Calculated properties

Compound  Space group  Method  Room-temperature resistivity [μΩ·cm]  experiment
Ac₄Sb₃Br  Pm3̄m, no. 221  DFT (PBEsol)  40  -
YPd2Sn  Fm-3m  r2SCAN meta-GGA  101  resistivity = 70.45 μΩ cm (polycrystal, 300 K, ac van der Pauw four-probe)
ThCr2Si2-type Ru₂BaAs₂  -  r2SCAN meta-GGA  29  resistivity = 170 μΩ cm (polycrystal, 310 K, DC four-probe)
IrTcHf₂  Fm3̄m, no. 225  DFT (PBEsol)  7  -
Th₂AuN₂  I4/mmm, no. 139  DFT (PBEsol)  24  -
Hg₂K  Imma, no. 74  DFT (PBEsol)  44  -
LiSc4Ru2Al  P4/mmm  r2SCAN meta-GGA  18  -
GaRh₂Mg  Fm3̄m, no. 225  DFT (PBEsol)  4  -
SrAu5  P6/mmm  r2SCAN meta-GGA  15  -
AlZnLi₂  F4̄3m, no. 216  DFT (PBEsol)  6  -
Sc₂AsSe  R3̄m, no. 166  r2SCAN meta-GGA  19  -
IrThC  P4₂/mmc, no. 131  r2SCAN meta-GGA  20  -